crystal & symmetry & case & functional & computed VBM–CBM gap [eV] & lab value \\
\hline
ordered W$_{0.5}$Mo$_{0.5}$Se$_{2}$ & Pmmn, no. 59 & sheet, 1-layer & LDA & 1.5 & W0.5Mo0.5Se2 (monolayer, P63/mmc): optical gap 1.65 eV (monolayer, 12 K, photoluminescence) \\
Ga$_{2}$InPAs$_{2}$(100) slab & I-4m2, no. 119 & d$_{slab}$ = 8.1 Å & HSE06@PBE & 1.5 & - \\
VMoCoNi$_{3}$ & C2, no. 5 & - & revPBE & 0.0 & - \\
Al$_{8}$Te$_{2}$Se$_{3}$S$_{3}$ & Cm, no. 8 & - & SCAN & 1.4 & - \\
InGaAsBi & R3m, no. 160 & - & PBEsol+D3(BJ) & 0.0 & - \\
GaAl2B3As6 & Cm & - & PBE & 0.3 & - \\
ordered GaTe$_{0.25}$Se$_{0.75}$ & P3m1, no. 156 & - & LDA & 0.3 & - \\
LiCa$_{2}$Mg$_{2}$B$_{3}$N$_{6}$ & Fmmm, no. 69 & - & rev-vdW-DF2 & 2.0 & - \\
ordered In$_{0.8}$Al$_{0.2}$P & Imm2, no. 44 & - & PBE & 0.8 & In0.8Al0.2P (P63mc): band gap 1.8 eV (nanostructure, 300 K, broad cathodoluminescence peak assigned to the shell) \\
V4GaS8 & F-43m & (001) surface, 9.6 Å film & WC & 0.0 & bulk V4GaS8 (F-43m): band gap 0.2 eV (single crystal, 300 K, extrapolation of the optical conductivity edge) \\
Hf$_{6}$ZrTiC$_{2}$N$_{6}$ & Pm, no. 6 & - & PBEsol & 0.0 & - \\
MgO & Fm-3m & (110) surface, 4.5 Å film & HSE03 & 2.3 & bulk MgO (Fm-3m): band gap 7.77 eV \\